Simulation summary

When murashkoite (FeP) (+1.5% biaxial strain in the (001) plane) is calculated with PET-OMat-S (machine-learned potential), the average volume per atom is 11.6 Å3/atom. Experimentally, unstrained FeP (Pnma) has a volume of 11.80 Å³/atom (diffraction).

We ran PET-OMat-S (machine-learned potential) on HfZr3Ti2N6 in Cm, No. 8 (+1% biaxial strain in the (001) plane) and found that its average volume per atom is 11.4 Å3/atom.